GaAlO₃ (R3c)
functional: PBEsol+D3(BJ)
calculated band gap: 3.90 eV
lab value: GaAlO3 (alloy, R-3c): band gap = 6.45 eV (film, XPS energy-loss onset)

TiIn₃O₆ (R3)
functional: HSE06 hybrid DFT
calculated band gap: 0.00 eV

delafossite LaCuO₂, (112̄0) surface plane, d_slab = 7.6 Å
functional: PBE+U+D3(BJ)
calculated band gap: 2.72 eV

HfVN₂ (Pmmn), (001) surface plane, d_slab = 15.3 Å
functional: r2SCAN meta-GGA
calculated band gap: 0.00 eV